OFR2 run on GaPbPt4Y2 (#164) finished: volume = 20 Å³/atom
r2SCAN run on In2S3 (R-3c), +1.5% uniaxial strain along [0001] finished: volume = 22 Å³/atom; vs lab value: unstrained In2S3 (R-3c): volume = 21.83 Å³/atom (diffraction)
HSEsol run on Pd3Sn (#225) finished: volume = 16 Å³/atom; vs lab value: Pd3Sn (Pm-3m): volume = 15.71 Å³/atom (diffraction)
TM run on Au3Mo (#166) finished: volume = 17 Å³/atom
r2SCAN run on Mg2Co3Ga (R-3m) finished: volume = 14 Å³/atom
OFR2 run on RuGa2 (P4/mmm) finished: volume = 16 Å³/atom
PBEsol run on Cu2InY2 (#127), ε_[110] = +2.4%, uniaxial finished: volume = 21 Å³/atom
r2SCAN+SOC run on AgHfV (#129) finished: volume = 17 Å³/atom
SCAN+rVV10 run on Mo3Ta2V2 (#12) (remark: doubtful: the cell isn't fully relaxed) finished: volume = 15 Å³/atom
HSE06 run on NaBrF2 (R-3m), at 5 GPa finished: volume = 16 Å³/atom
LDA run on SnC (tin monocarbide) (#186) finished: volume = 16 Å³/atom
HSE06 run on IrK4S4 (#12) (remark: not the ground state) finished: volume = 29 Å³/atom
HSEsol run on Sr2Au2Bi (Immm) finished: volume = 28 Å³/atom
HSE06+D3 run on S (C2/c) finished: volume = 28 Å³/atom; vs lab value: S (Fddd): volume = 25.52 Å³/atom (diffraction)
PBEsol run on AgNbPd (#107) finished: volume = 16 Å³/atom
r2SCAN run on double perovskite Ba2MgMoO6 finished: volume = 13 Å³/atom
PET-OMat-S (machine-learned potential) run on CoMn3Ni7Pt (#25) finished: volume = 12 Å³/atom
r2SCAN+D3(BJ)-ATM run on CCu3S4 (#121), ε_[001] = -0.5%, uniaxial finished: volume = 15 Å³/atom
PET-MAD-S 1.6+D3(BJ) (machine-learned potential) run on BBrClI (#11), +1% (010) biaxial strain finished: volume = 32 Å³/atom
PBEsol run on HfMn2Sb2 (#139) finished: volume = 19 Å³/atom
rev-vdW-DF2 run on Ga2SSb2Se5 (#164) finished: volume = 24 Å³/atom
r2SCAN+D3(BJ) run on C7H11NO4 (#4), under 1 GPa pressure finished: volume = 7 Å³/atom; vs lab value: C7H11NO4 (P21) at ambient pressure: volume = 8.09 Å³/atom (100 K, diffraction)
r2SCAN run on BaSiZn2 (#59) finished: volume = 22 Å³/atom
PBEsol run on Br6In2RbY (#146), -1.6% (10-10) biaxial strain finished: volume = 38 Å³/atom